First-principles data

At the BLYP level, intermetallic FeCoPdMn (Pmmm) shows a magnetic moment of 1.4 μB/atom.
At the DFT (r2SCAN) level, face-centered cubic Li (remark: doubtful: it includes the strain energy of another functional's geometry) shows a relative total energy (R-3m phase taken as zero) of 3.84 meV/atom.
At the PET-OMAD-S (machine-learned potential) level, Hg4Te3Se (P-43m) (+0.8% [110] uniaxial strain) shows a cell volume per atom of 33 Å³ per atom.
According to PBE+D3(BJ), BiAgAsI (R3m) (cell parameters taken from AgBiPI) (remark: without LO-TO splitting) has a highest phonon wavenumber at q = 0 (without LO–TO splitting) of 184 cm⁻¹.
At the DFT (PBEsol) level, intermetallic ZrTa2 (Fd-3m) shows a DOS within ~0.2 eV of EF of 1.923 states/eV per atom.
At the PET-MAD-S 1.6+D3(BJ) (machine-learned potential) level, InGaS3 (indium gallium sulfide) (Cm) (+0.75% equibiaxial strain in (010)) shows a strain-induced change in total energy of 0.923 meV/atom and a mean biaxial stress (tension positive) of 0.923 GPa.
According to DFT (PBE), HfZr2NbO8 (hafnium zirconium niobium oxide) (Pmm2) has a heat of formation of -3.2 eV atom⁻¹.
At the PET-MAD-S 1.6+D3(BJ) (machine-learned potential) level, SnGeSi8C10 (Pm) (under +5.4% shear between [001] and [010]) shows a strain-induced change in total energy of 13.33 meV/atom and a τ of 7.257 GPa.
At the PBE+D3(BJ) level, MgI2 (magnesium iodide) (R-3m) (+3% equibiaxial strain in (0001)) shows a lattice strain Δd/d0 of the (0001) planes of -1.719 %.
According to DFT (PBEsol), Li4PCl (R-3m) (-3% biaxial strain in the (0001) plane) has a minimum optical phonon frequency ω_min at the Γ point (imaginary modes negative) of 81.82 cm⁻¹.
According to PBE+D3(BJ), In3GaSe2S2 (P3m1) has a minimum optical phonon frequency ω_min at the Γ point (imaginary modes negative) of 18.94 cm⁻¹.
According to hybrid DFT (HSE06), TiZrS4 (titanium zirconium sulfide) (P-3m1) (cell parameters taken from HfZrS4) has a calculated Eg of 1.2 eV.
According to hybrid DFT (HSE06), a sheet of ScSbSe3 has a calculated Eg of 1.6 eV.
At the r2SCAN+D3(BJ) level, Hg3S2Se (Imm2) (remark: without LO-TO splitting) shows a highest phonon wavenumber at q = 0 (without LO–TO splitting) of 276 cm⁻¹.
At the SevenNet-l3i5 (machine-learned potential) level, Ga7Sb2As5 (R3m) shows a heat of formation of -0.3 eV atom⁻¹.
At the GLLB-SC level, Ba2TiSnO6 (barium titanium tin oxide) (Amm2) (+0.8% [100] uniaxial strain) shows an electron band mass of 0.43 m₀.
As measured, Si3N4 (P63/m) has a volume of 10.40 Å³/atom (295 K, diffraction). According to r2SCAN+D3(BJ), β-Si3N4 (P6_3/m) has a cell volume per atom of 10 Å³ per atom.
According to DFT (PBEsol), BaK2GeO4 (I-4) (under 12 GPa pressure) has a harmonic mean of the directional hole effective masses of 1.695 m₀.
Measurements on BaSrTi2O6 (alloy, Pm-3m) find a band gap of 3.46 eV (film, optical absorption edge). At the hybrid DFT (HSE06) level, BaSrTi2O6 (barium strontium titanium oxide) (Cm) (biaxially strained by +2% in the (001) plane, cell otherwise fixed) shows a calculated Eg of 3.7 eV.
According to PET-OMat-S (machine-learned potential), SiC7 (P-43m) (+0.8% equibiaxial strain in (001)) (remark: without LO-TO splitting) has a highest phonon wavenumber at q = 0 (without LO–TO splitting) of 1183 cm⁻¹.
According to r2SCAN+D3(BJ), Mo3ReS8 (Pmm2) (+0.8% biaxial strain in the (010) plane) has a d_max from Re to its first coordination shell of 2.401 angstrom and a lattice strain Δd/d0 of the (010) planes of -0.391 %.
Experimentally, unstrained In6WO12 (rhombohedral, R-3) has a = 9.48, c = 8.941 Å (powder, X-ray diffraction). At the DFT (r2SCAN) level, In6WO12 (indium tungsten oxide) (R-3) (-1% [1-100] uniaxial strain) shows a length of lattice vector c of 8.996 angstrom, a mass density of 7.530 g/cc, an avg. NN distance rNN of 2.021 angstrom, a shortest O–neighbor distance in the first coordination shell of 1.927 angstrom, a d_max from O to its first coordination shell of 2.265 angstrom and a mean transverse strain ε_trans of 0.342 %.
According to RPBE, CuPt-ordered GaInP2 (R3m) (under 1.5 GPa pressure) has a minimum optical phonon frequency ω_min at the Γ point (imaginary modes negative) of 64.13 cm⁻¹.
At the DFT (LDA) level, Ga2Al4N3Sb3 (P3m1) shows a DOS within ~0.4 eV of EF of 0.292 states/eV per atom.
At the DFT (PBEsol) level, AlGa2NAs2 (P3m1) shows a cell volume per atom of 18 Å³ per atom.
According to PET-OMat-S+D3(BJ) (machine-learned potential), Hg2SeTe (P-4m2) has a cell volume per atom of 32 Å³ per atom.
At the DFT (PBEsol) level, Sc3AlO6 (scandium aluminum oxide) (Cm) shows an electron band mass of 1.53 m₀.
At the DFT (PBE) level, RbLuS2 (rubidium lutetium sulfide) (R-3m) (cell parameters taken from CsLuS2) shows an electron band mass of 0.54 m₀.
At the DFT (PBEsol) level, GaInN2 (gallium indium nitride) (P-4m2) shows a cell volume per atom of 13 Å³ per atom.
At the DFT (PBE) level, K2AgAlCl6 (potassium silver aluminum chloride) (Fm-3m) shows a length of lattice vector a of 10.15 angstrom, a mass density of 2.706 g/cc, an avg. NN distance rNN of 2.636 angstrom, a shortest Ag–neighbor distance in the first coordination shell of 2.723 angstrom and a d_max from Ag to its first coordination shell of 2.723 angstrom.
According to PBE0, MgCd2ZnO4 (magnesium cadmium zinc oxide) (Pm) has a calculated direct gap Eg,dir of 2.739 eV.
According to DFT (PBE), Hf2N2S (P-3m1) has a static εr of 24.